When hafnium iron boride (Hf2Fe6B) in Fm-3m, no. 225 is calculated with PBEsol, the formation energy is -0.21 eV/atom.

When Rb2TeBr2Cl2I2 in C2/m, no. 12 is calculated with HSE06, the volume is 39.3 Å³/atom.

We ran r2SCAN on CrRh4NiZn2 intermetallic in P4/mmm, no. 123 and found that its formation energy is -0.12 eV/atom.

We ran LAK on orthorhombic MnCoSi in Pnma, no. 62 (+2% strain applied along the [010] axis) and found that its magnetic moment is 1.33 μB/atom.

When UCoGa5 intermetallic in P4/mmm, no. 123 (+1.5% biaxial strain in (001), no Poisson relaxation) is calculated with r2SCAN+rVV10+SOC, the density of states within about 0.2 eV of the Fermi level is 0.682 states/eV per atom, the energy relative to the unstrained cell is 6.425 meV/atom and the mean in-plane stress, positive in tension is 3.908 GPa.

When VF3 in Pm-3m (spins 90° spiral) is calculated with LDA, the density of states within about 0.4 eV of the Fermi level is 0.630 states/eV per atom, the largest spin moment on one atom is 1.427 μB and the energy relative to the parallel start is -3.671 meV per V atom.

When V4HfSiN2 in P-6m2, no. 187 is calculated with r2SCAN, the density is 7.519 g/cm³, the mean distance to the nearest neighbour is 2.184 Å, the lattice constant a is 2.933 Å, the lattice constant c is 13.00 Å and the mean distance from the V site to its 3 nearest neighbours is 2.009 Å.

When niobium vanadium selenide (Nb3VSe8) in P-6m2, no. 187 is calculated with r2SCAN+D3(BJ), the volume is 21.8 Å³/atom.

When PdRu6Sn4 intermetallic in P3m1, no. 156 (at 9 GPa) is calculated with r2SCAN, the magnetic moment is 0.31 μB/atom.

We ran r2SCAN on fcc Hf and found that its volume is 22.3 Å³/atom. In experiments on Hf (P63/mmc), the volume is 22.38 Å³/atom (diffraction).

When ZrNAt in Pmmn, no. 59 is calculated with r2SCAN+D3(BJ), the volume is 25.3 Å³/atom.

When WCo2 in C2/m is calculated with HSE06, the volume is 11.7 Å³/atom.

When rock salt InAs (at 1 GPa) is calculated with MACE-MPA-0 (machine-learned potential), the shear modulus (Hill average) is 28.60 GPa, the Young's modulus (Hill average) is 75.58 GPa, the elastic constant C11 is 136.4 GPa, the elastic constant C12 is 37.57 GPa, the elastic constant C44 is 19.50 GPa and the Poisson's ratio (Hill average) is 0.321. In experiments on InAs (F-43m) at ambient pressure, the shear modulus is 29.5 GPa (isotropic average of measured elastic constants), the Young's modulus is 74 GPa and the Poisson's ratio is 0.28 (polycrystal).

We ran PBE0 on LiAgIn2Se4 in I-4 (+1% biaxial strain in the (100) plane) and found that its theoretical smallest direct gap is 2.390 eV.

When Mg4TeSeS10 in P-1 (at 1 GPa) is calculated with r2SCAN, the theoretical band gap is 0.00 eV.

We ran r2SCAN on AlB2-type MnB2 in P6/mmm, no. 191 (shear strain of +2.25% between the [1-100] and [0001] directions) and found that its magnetic moment is 0.00 μB/atom. As measured, unstrained MnB2 (AlB2 type, P6/mmm) has a saturation moment per atom of 0.0633 μB.